AlBAs2 (P-4m2) was studied in PBE+D3(BJ), where its volume per atom equals 18.0 Å3/atom. Within PET-OMAD-S (machine-learned potential), rock-salt CsH (Fm-3m) is found to have a volume per atom of 30.6 Å3/atom. Experimentally, it has a volume of 32.40 Å³/atom (diffraction). Within PBEsol, wurtzite AlN (P63mc) (at 1.5 GPa) is found to have a volume per atom of 10.4 Å3/atom. When AlN (P63mc) at ambient pressure is measured, the volume is 10.43 Å³/atom (diffraction). Ga2AlPAs2 (I-4m2) was studied in PBE+D4, where its volume per atom equals 21.9 Å3/atom. Within PBEsol, CaCSe3 (R-3c) is found to have a volume per atom of 25.7 Å3/atom. Within PBEsol, CdPbO3 (R-3c) is found to have a volume per atom of 14.3 Å3/atom. TiMoCo6 (P-6m2) was studied in r2SCAN, where its volume per atom equals 11.1 Å3/atom. Within rVV10, face-centered cubic lithium is found to have a volume per atom of 19.6 Å3/atom. As measured, Li (Fm-3m) has a volume of 21.35 Å³/atom (diffraction). Ti2RuAl (P4/mmm) was studied in r2SCAN, where its volume per atom equals 15.1 Å3/atom. rock-salt CaTe (Fm-3m) was studied in r2SCAN, where its volume per atom equals 32.6 Å3/atom. In experiments on CaTe (Fm-3m), the volume is 31.93 Å³/atom (diffraction). Within PET-MAD-S 1.6 (machine-learned potential), famatinite (Cu3SbS4) (at a pressure of 8 GPa) is found to have a volume per atom of 17.8 Å3/atom. Experiment gives Cu3SbS4 (I-42m) at ambient pressure a volume of 19.49 Å³/atom (diffraction). Within CHGNet 0.3.0 (machine-learned potential), Ag (Fm-3m) (+0.75% biaxial strain in the (001) plane) is found to have a volume per atom of 18.1 Å3/atom. Experiment gives unstrained Ag (Fm-3m) a volume of 16.87 Å³/atom (diffraction). Within PBE, BeZnS2 (P-4m2) (uniaxially strained by -0.5% along [100]) is found to have a volume per atom of 17.2 Å3/atom. ZrTa2C3 (P-3m1) was studied in PBEsol, where its volume per atom equals 11.5 Å3/atom. B2NAs (P-4m2) (at a pressure of 6 GPa) was studied in rev-vdW-DF2, where its volume per atom equals 9.4 Å3/atom. Within PBEsol, InAlPAs (P3m1) is found to have a volume per atom of 24.1 Å3/atom. potassium tantalate (Pm-3m) (-3.6% equibiaxial strain in (001)) was studied in r2SCAN, where its volume per atom equals 12.0 Å3/atom. As measured, unstrained KTaO3 (Pm-3m) has a volume of 12.69 Å³/atom (298 K, diffraction). LiBGeO4 (I-4) was studied in PET-OMAD-S (machine-learned potential), where its volume per atom equals 10.0 Å3/atom. Experimentally, LiBGeO4 (I-4) has a volume of 9.99 Å³/atom (diffraction). Within PBE, hcp cadmium (-0.75% equibiaxial strain in (10-10)) is found to have a volume per atom of 21.8 Å3/atom. In experiments on unstrained Cd (P63/mmc), the volume is 21.59 Å³/atom (diffraction). hexagonal niobium diboride was studied in vdW-DF-C09, where its volume per atom equals 9.2 Å3/atom. Within PBE, D022 NbAl3 (I4/mmm) is found to have a volume per atom of 16.1 Å3/atom. ordered Cd0.5Hg0.5S (P3m1) was studied in LAK, where its volume per atom equals 27.2 Å3/atom. L12 Ag3Mg (Pm-3m) was studied in BLYP, where its volume per atom equals 19.2 Å3/atom. In experiments on it, the volume is 17.34 Å³/atom (diffraction). Within PET-OMAD-S (machine-learned potential), rock-salt niobium carbide (Fm-3m) is found to have a volume per atom of 11.0 Å3/atom. In the lab, it shows a volume of 11.16 Å³/atom (diffraction). wurtzite MgTe (P63mc) was studied in PBE+D3(BJ), where its volume per atom equals 33.2 Å3/atom. In experiments on it, the volume is 32.42 Å³/atom (diffraction). Within r2SCAN, half-Heusler hafnium nickel tin (at a pressure of 8 GPa) is found to have a volume per atom of 17.7 Å3/atom. Experiment gives HfNiSn (F-43m) at ambient pressure a volume of 18.77 Å³/atom (diffraction). divanadium carbide (P-3m1) was studied in PBE, where its volume per atom equals 10.9 Å3/atom. Experiment gives V2C (Pbcn) a volume of 10.99 Å³/atom (diffraction). Within r²SCAN+D3(BJ), w-indium nitride (at a pressure of 15 GPa) is found to have a volume per atom of 14.2 Å3/atom. Experimentally, InN (P63mc) at ambient pressure has a volume of 15.39 Å³/atom (diffraction). GaAl3N4 (P-4m2) (+1% uniaxial strain along [001]) was studied in PBEsol, where its volume per atom equals 10.7 Å3/atom. B2AsSb (R3m) (+3% uniaxial strain along [0001]) was studied in PBEsol, where its volume per atom equals 16.1 Å3/atom. Within GFN1-xTB (tight binding), nickel disilicide (Fm-3m) is found to have a volume per atom of 15.0 Å3/atom. In experiments on NiSi2 (Fm-3m), the volume is 13.17 Å³/atom (diffraction). ordered W0.75Mo0.25 (Pm-3m) was studied in r2SCAN, where its volume per atom equals 16.1 Å3/atom.